Simulation summary

DFT (LDA) run on zinc-blende GeC [F-43m], +3.6% uniaxial strain along [111] (remark: doubtful: it includes the strain energy of another functional's geometry) finished: energy relative to the unstrained cell = 37.84 meV/atom
GW (G0W0 from PBE) run on wurtzite magnesium monoxide [P63mc, No. 186] finished: calculated smallest direct gap = 5.533 eV; vs measured: MgO (Fm-3m): band gap = 7.77 eV (reflectance)